Sc3Sb2Te (010) (No. 71), terminated by Sc3Sb2Te over Sc3Sb2Te; r²SCAN+rVV10; surface energy 0.68 J/m^2
Cu3Al (Pmmn), (010) surface, ending in half a plane of Cu over CuAl; r²SCAN; surface energy 1.72 J/m^2
Ti3RuO8 (011) (No. 71), terminated by 2 O over 2 Ti and, on the other side, terminated by 2 O over TiRu; r²SCAN; surface energy γ̄ (mean of top and bottom surfaces) 1.15 J/m^2; half the trace of the mean surface stress tensor (tensile positive) 0.1 N/m
LaS2 (Pnma), (100) surface, ending in S over LaS, from the bulk band edges; HSE; conduction band minimum below the vacuum level 4.35 eV
rutile SnO2 (P42/mnm), Li on Sn's site; r²SCAN with HSE06 band edges (remark: further charges may be stable); number of unpaired electrons (q = -1) 2; number of unpaired electrons (q = -2) 1; number of unpaired electrons (q = -3) 0.00
Hg2(AsO4)F (No. 15), sulfur substitutional on fluorine (SF), in equilibrium with the phases into which the crystal would decompose; r²SCAN with HSE06 band edges (remark: further charges may be stable); midgap formation energy 5.62 eV
3R-MoSeS, niobium substitutional on molybdenum (NbMo); r²SCAN+rVV10 with HSE06 band edges; acceptor ionization energy (-1/0) 0.08 eV; Ec − ε(-1/0) 1.29 eV
KGa3 (I-4m2), neutral K vacancy, site 2a at 0 0 0, K-rich; r²SCAN; E_f 0.87 eV
Gd4B3C4 (No. 10); r²SCAN; V/N 14.4 Å³ per atom; vs measured: Gd4B3C4 (P-1): volume = 14.27 Å³/atom (293 K, diffraction)
SrMg2As2 (No. 164), magnesium interstitial (Mg_i), in the growth that favours it most; r²SCAN+rVV10 with HSE06 band edges (remark: further charges may be stable); formation energy E_f of the defect with charge +2 for a Fermi level at the top of the valence band -1.01 eV; formation energy E_f of the defect with charge +1 for a Fermi level at the top of the valence band 0.38 eV; formation energy E_f of the defect with charge 0 for a Fermi level at the top of the valence band 2.05 eV
ordered CdSe0.5S0.5 (No. 156), selenium antisite on the cadmium site (SeCd), site 1b at 1/3 2/3 0.48, in the growth that favours it most; r²SCAN+rVV10 with HSE06 band edges (remark: further charges may be stable); formation energy E_f of the defect with charge +2 for a Fermi level at the top of the valence band 0.72 eV; formation energy E_f of the defect with charge +1 for a Fermi level at the top of the valence band 0.97 eV; formation energy E_f of the defect with charge 0 for a Fermi level at the top of the valence band 1.60 eV; formation energy E_f of the defect with charge -1 for a Fermi level at the top of the valence band 3.21 eV; formation energy E_f of the defect with charge -2 for a Fermi level at the top of the valence band 4.62 eV
Y2Mg (Cmcm), (010) surface, ending in Mg over Y; r²SCAN; out-of-plane displacement of outer magnesium atoms (positive away from the slab centre) 0.07 angstrom
Mg3SeS2 (010) (No. 71), terminated by Mg3SeS2 over Mg3SeS2; r²SCAN; unoccupied surface-state position below the conduction band edge 0.20 eV; average surface stress (fxx + fyy)/2 (positive in tension) 1.6 N/m
MnFeTe2 (No. 115); r²SCAN+rVV10; energy of exfoliation 19.3 meV/Å²; per-atom exfoliation energy 82 meV/atom; monolayer ionization potential 5.15 eV
CmI3 (No. 148); r²SCAN+rVV10; energy above the ground-state hull 11 meV/atom; cohesive energy (E_coh) 3.65 eV atom⁻¹; density ρ 5.94 g/cc; total magnetic moment 0.00 μB per formula unit; E_form (SOC) -1.491 eV atom⁻¹
Ba3Ta2VO9 (0001) (No. 164), terminated by a half-occupied layer of V over Ba; r²SCAN+U; out-of-plane displacement of outer vanadium atoms (positive away from the slab centre) -0.41 angstrom
La3SbS6 (No. 36), sulfur vacancy defect (VS), site 8b at 0.16 0.24 0.78; HSE (remark: further charges may be stable); ε(0/+2) − Ev 0.95 eV; Ec − ε(0/+2) 1.03 eV
cubic ZrOS; r²SCAN with HSE06 band edges; Fermi-level limit for hole doping measured upward from the top of the valence band 0.48 eV; n-type Fermi-level limit below the conduction band edge -0.20 eV
double perovskite Ba2ScNbO6 (Fm-3m), (110) surface, ending in half a plane of O over half a plane of O and Ba2ScNbO2, from the bulk band edges; HSE; conduction band minimum below the vacuum level 2.89 eV
4H-SiC (No. 186), tungsten substitutional on silicon (WSi), site 2a at 0 0 0; r²SCAN with HSE06 band edges; ZPL energy for hole capture by the 0 charge state 1.80 eV; relaxation energy for hole capture in charge state 0 0.34 eV; mean phonon energy of the q → q + 1 hole-capture transition with q = 0 91 meV; lower bound on the Huang–Rhys factor S for hole capture in charge state 0 3.8; crossing-point barrier for nonradiative multiphonon hole capture by the center in charge state 0 1.54 eV; PL band maximum ħω_max for radiative capture of a VBM hole in charge state 0 1.46 eV
Hf2ZrPt4Sb4 (No. 121), carbon substitutional on antimony (CSb), site 4e at 0 0 0.27, in the growth that favours it most; r²SCAN with HSE06 band edges; formation energy E_f of the defect with charge +1 for a Fermi level at the top of the valence band 5.64 eV; formation energy E_f of the defect with charge 0 for a Fermi level at the top of the valence band 6.04 eV; formation energy E_f of the defect with charge -1 for a Fermi level at the top of the valence band 6.70 eV
ordered W0.5Mo0.5S2 (No. 164), tungsten antisite on the molybdenum site (WMo), in the growth that favours it most; r²SCAN+rVV10 with HSE06 band edges; formation energy E_f of the defect with charge 0 for a Fermi level at the top of the valence band 0.03 eV
Si2(CN2)N2 (No. 41), boron substitutional on silicon (BSi), in equilibrium with the phases into which the crystal would decompose; r²SCAN with HSE06 band edges (remark: further charges may be stable); formation energy E_f of the defect with charge 0 for a Fermi level at the top of the valence band 2.29 eV; formation energy E_f of the defect with charge -1 for a Fermi level at the top of the valence band 4.07 eV
LaSF (P4/nmm), (001) surface, ending in S over La, from the bulk band edges; r²SCAN; VBM depth below vacuum 6.57 eV